Calculated properties

optB88-vdW run on Ba5Pd2Sn (space group Fmmm), Sr substituting for Ba (site 3 of 3), 1 in 20 (remark: doubtful: it includes the strain energy of another functional's geometry) finished: substitutional energy = -0.09 eV
HISS run on ScFe4Si2 (space group P42/mnm), (001) surface, 3.7 Å film finished: magnetization M = 1.86 μB per atom
r2SCAN+SOC run on Zn4AgLa2Ge3 (space group #115), neutral zinc monovacancy (VZn) (site 1 of 3), 30 atoms/cell finished: electronic DOS in a window of about ±0.4 eV centered on the Fermi energy = 0.308 states/eV per atom
r2SCAN run on Au5Hf (space group #65), (010) facet, d_slab = 12.0 Å finished: E_vac − EF = 4.96 eV
HSE06 run on Ag2CuSbS4 (space group I-42m), As substituting for S, 1 in 16 (remark: doubtful: it includes the strain energy of another functional's geometry) finished: substitutional energy = 1.41 eV
HSE06 run on PdCsTe (space group #12), (010) facet, d_slab = 9.1 Å finished: electron affinity (EA) = 3.96 eV
HSE06 run on NiBa2O4 (space group #139), (001) facet, d_slab = 6.4 Å finished: E_vac − EF = 3.91 eV
MS-B86bl run on VLiSe2 (space group #160), iron-on-vanadium substitution (Fe_V), 1/7 substitution finished: net spin magnetic moment per cell = 15 μ_B, maximum atom-resolved spin moment = 3.383 μ_B
r2SCAN+SOC run on GaZn2Au2Sc (space group #164), (11-20) facet, d_slab = 8.9 Å finished: electronic DOS in a window of about ±0.2 eV centered on the Fermi energy = 0.362 states/eV per atom
HSE06 run on TiHf2N (space group #71), (010) facet, d_slab = 8.1 Å finished: electronic DOS in a window of about ±0.2 eV centered on the Fermi energy = 0.489 states/eV per atom
r2SCAN run on AlZn4Au3Y2 (space group #115), silver-on-zinc substitution (AgZn) (site 3 of 3), 1/16 substitution (remark: doubtful) finished: substitutional energy = 0.61 eV
r2SCAN run on ordered InAs0.25Sb0.75 (space group #12), (010) facet, d_slab = 10.4 Å finished: E_vac − EF = 4.56 eV
r2SCAN run on AuAg3Se2 (space group #155), (10-10) facet, d_slab = 8.4 Å finished: E_vac − E_VBM = 5.53 eV
HISS run on Ni2PtCo3, (100) surface slab, about 11 Å thick, orientation given in the ordered crystal's axes, with palladium in place of the outermost nickel finished: magnetization M = 1.31 μB per atom
rev-vdW-DF2 run on fluorite-type Sn2Pt finished: electronic DOS in a window of about ±0.4 eV centered on the Fermi energy = 0.361 states/eV per atom
PBEsol0 run on Sr2SnF8 (space group C2/m) finished: calculated maximum bandgap in the neighbourhood of the Fermi energy = 7.566 eV, calculated E_gap (HOMO-LUMO) = 7.566 eV
PBEsol run on InTlSe, (100) surface slab, about 11 Å thick, orientation given in the ordered crystal's axes, with cesium in place of the outermost thallium finished: E_vac − E_VBM = 2.16 eV
r2SCAN run on Mo6NbTi (space group #38), neutral hydrogen at an interstitial site (H_i), 32 atoms/cell finished: electronic DOS in a window of about ±0.4 eV centered on the Fermi energy = 0.571 states/eV per atom
WC run on PbZrF6, (110) film, about 9 Å thick, with Cl for the outermost F finished: E_vac − E_VBM = 7.67 eV
MACE-MPA-0 (machine-learned potential) run on Rh5SiGe2 (space group #26) finished: bulk modulus K = 198 GPa
HSE06 run on Al6Ni5Pt (space group #123), neutral nickel monovacancy (VNi) (site 3 of 3), 48 atoms/cell finished: electronic DOS in a window of about ±0.4 eV centered on the Fermi energy = 0.295 states/eV per atom
r2SCAN+rVV10 run on LaMg4Ca3 (space group #123), neutral calcium self-interstitial (Ca_i), 32 atoms/cell finished: electronic DOS in a window of about ±0.4 eV centered on the Fermi energy = 0.792 states/eV per atom
PBEsol run on MgCd4O5 (space group I4/mmm), (110) surface, 9.3 Å film finished: electron affinity (EA) = 4.69 eV
PBEsol run on BiAg8Ca2Sb (space group #115) finished: average volume per atom = 20.5 Å³/atom
r2SCAN run on Cu2CaP2 (space group #129) finished: electronic DOS in a window of about ±0.4 eV centered on the Fermi energy = 0.294 states/eV per atom
OFR2 run on Pd4Au7 (space group P-1), (100) surface, 9.6 Å film finished: E_vac − EF = 4.92 eV
SevenNet-l3i5 (machine-learned potential) run on RuPtNi2Al4 (space group P4mm), (110) surface, 6.4 Å film finished: surface formation energy = 1.59 J/m^2
HSE06 run on pyrite-type zinc peroxide finished: calculated maximum bandgap in the neighbourhood of the Fermi energy = 4.512 eV, calculated E_gap (HOMO-LUMO) = 4.512 eV; vs lab value: ZnO2 (Pa-3): band gap = 4.5 eV (nanostructure, optical measurement)
MACE-MPA-0+D3(BJ) (machine-learned potential) run on Ga2CuAuO4 (space group #187), (11-20) facet, d_slab = 7.5 Å finished: surface formation energy = 1.26 J/m^2
PBEsol run on MnRhAsO (space group P4/nmm) finished: electronic DOS in a window of about ±0.4 eV centered on the Fermi energy = 0.351 states/eV per atom, maximum atom-resolved spin moment = 3.611 μ_B
HSE06 run on GaIn4P2As3 (space group #1), neutral phosphorus monovacancy (VP) (next to 1 Ga and 3 In), 30-atom supercell, referenced to the pure elements (remark: doubtful: it includes the strain energy of another functional's geometry) finished: E_f = 3.13 eV
PET-OMat-S (machine-learned potential) run on Mo3TiC2N2 (space group #156), neutral nitrogen monovacancy (VN) (next to 6 Mo), 32-atom supercell, referenced to the pure elements finished: E_f = 2.12 eV